First-principles data

* stishovite (silica) (P4$_2$/mnm, No. 136), -1.2% axial strain in the [110] direction: non-SCC DFTB (tight binding) strain-induced change in total energy 2.223 meV atom⁻¹, uniaxial tensile stress (negative in compression) -8.056 GPa
* silver metagermanate (Ag$_2$GeO$_3$) (Pmmn, No. 59): PBE+rVV10L (remark: doubtful: it includes the strain energy of another functional's geometry) formation enthalpy -0.8 eV per atom
* Fe2CoNi (I4/mmm): EAM (force field) lowest zone-center optical phonon frequency (negative if imaginary) 182.3 cm-1
* C14 TaMn$_2$: PBEsol formation enthalpy -0.3 eV per atom; vs measured: formation enthalpy -43 kJ/mol (give or take 0.026, by direct synthesis calorimetry)
* rhombohedral sodium niobate (R3c, No. 161), +1.5% axial strain in the [0001] direction: SevenNet-0 (machine-learned potential) strain-induced change in total energy 1.201 meV atom⁻¹, uniaxial tensile stress (negative in compression) 2.040 GPa
* SrSi2 (R-3m): MACE-MPA-0 (machine-learned potential) lowest zone-center optical phonon frequency (negative if imaginary) 128.7 cm-1
* ordered Sc$_{0.5}$In$_{0.5}$N (P4/mmm, No. 123), uniaxially strained by +3% along [001], zero transverse strain: PBE+D3(BJ)-ATM theoretical minimum direct energy gap 0.617 eV
* magnesium oxide (MgO) (F-43m, No. 216): PBEsol extraordinary minus ordinary refractive index 0.000
* ordered Si$_{0.5}$Ge$_{0.5}$ (Cm, No. 8), under biaxial strain of +1.6% in the (010) plane: GW (G0W0@PBEsol) theoretical minimum direct energy gap 1.541 eV
* ordered GaP$_{0.2}$As$_{0.8}$ (I-4m2, No. 119): GFN1-xTB (tight binding) G$_{VRH}$ 30.76 GPa, E$_{VRH}$ 78.51 GPa, elastic stiffness constant C$_{11}$ 104.3 GPa, elastic stiffness constant C$_{12}$ 27.05 GPa, elastic stiffness constant C$_{13}$ 43.99 GPa, elastic stiffness constant C$_{33}$ 87.69 GPa
* Heusler MnNi$_2$Sn: PBEsol atomic volume 13 Å³/atom; vs measured: volume 13.91 Å³/atom (diffraction)
* ordered InSe$_{0.5}$S$_{0.5}$ (P-6m2, No. 187), +3% equibiaxial strain in (0001), other strain components zero: HSE06 theoretical band-gap energy 0.9 eV
* AuGaCl$_4$ (C2/m, No. 12), at 0.5 gigapascals: PBE+D3(BJ) atomic volume 23 Å³/atom
* Hf3Nb3CrN7 (Cm), +1.5% biaxial strain in the (010) plane: SCAN atomic volume 11 Å³/atom
* BaYCrO$_4$ (Pnma, No. 62): r²SCAN magnetic moment per atom 0.0 μB per atom
* ordered In$_{0.5}$Al$_{0.5}$Sb (P-4m2, No. 115), sheared by +4.5% between the [001] and [110] axes: LDA orientationally averaged effective hole mass (harmonic average) 0.099 mₑ, strain-induced change in total energy 6.512 meV atom⁻¹, σ$_{shear}$ 1.494 GPa
* ordered Mg$_{0.5}$Zn$_{0.5}$Cu$_3$ (P4/mmm, No. 123): PBEsol atomic volume 12 Å³/atom
* α-quartz germanium dioxide: mBJ theoretical minimum direct energy gap 5.882 eV; vs measured: band gap 6.6 eV (hexagonal, quartz type)
* ordered Mg$_{0.5}$Zn$_{0.5}$O (P3m1, No. 156), -0.8% axial strain in the [11-20] direction: PBE theoretical minimum direct energy gap 1.701 eV; vs measured: Mg0.5Zn0.5O (alloy, P63mc): band gap 4.5 eV (film)
* W$_3$Se$_5$Te, freestanding sheet: PBE0@PBE (remark: doubtful) ionisation energy 5.4 eV
* ordered MnSe$_{0.5}$Te$_{0.5}$ (R3m, No. 160), FM state: HSEsol magnetic moment per atom 2.5 μB per atom
* NbWS$_2$Te$_2$ (P3m1, No. 156), +1.6% axial strain in the [1-100] direction: PBEsol electronic density of states near the Fermi level (within about 0.2 eV) 0.635 states/eV per atom
* lead zirconate (PbZrO$_3$) (I4/m, No. 87): MACE-MPA-0 (machine-learned potential) atomic volume 18 Å³/atom; vs measured: PbZrO3 (Pbam): volume 14.27 Å³/atom (100 K, diffraction)
* Hf2ZrS6 (C2/m), -3% biaxial strain in the (001) plane: PET-OMat-S+D3(BJ) (machine-learned potential) atomic volume 21 Å³/atom
* V$_6$AgO$_{15}$ (Cm, No. 8): PBE+U magnetic moment per atom 0.0 μB per atom
* Cs2S3 (Cmc21): PBE CBM effective mass 0.72 mₑ
* ordered PtGe$_{0.25}$Si$_{0.75}$ (Pm, No. 6), -0.5% axial strain in the [010] direction: PBEsol unit cell dimension a 5.640 Å, unit-cell parameter b 3.605 Å, unit-cell parameter c 5.982 Å, density ρ 12.80 g/cm³, mean distance to the closest neighbouring atom 2.432 Å, minimum first-shell coordination distance d$_{min}$ of Pt 2.410 Å
* NbVO$_5$ (Pmn2$_1$, No. 31), uniaxially strained by -3% along [010], zero transverse strain: r²SCAN (remark: doubtful) strain-induced change in total energy 7.441 meV atom⁻¹
* ordered SnS$_{0.5}$Se$_{1.5}$ (P3m1, No. 156): rev-vdW-DF2 atomic volume 26 Å³/atom
* ordered Zr$_{1.5}$Ti$_{0.5}$N (Pm, No. 6), under biaxial strain of +1.2% in the (010) plane: PET-MAD-S 1.6 (machine-learned potential) strain-induced change in total energy 4.353 meV atom⁻¹, mean in-plane stress σ$_∥$ (positive = tensile) 3.776 GPa
* ordered Sn$_{0.25}$Ge$_{0.75}$ (P-4m2, No. 115), under biaxial strain of +2% in the (110) plane: PBEsol electronic density of states near the Fermi level (within about 0.2 eV) 0.067 states/eV per atom, strain-induced change in total energy 6.015 meV atom⁻¹, mean in-plane stress σ$_∥$ (positive = tensile) 1.886 GPa
* tetragonal perovskite SRO (I4/mcm, No. 140), under biaxial strain of -1.5% in the (001) plane: PBEsol magnetic moment per atom 0.3 μB per atom; vs measured: unstrained SrRuO3 (orthorhombic perovskite, Pnma): saturation moment per atom 0.32 μB (single crystal, magnetization)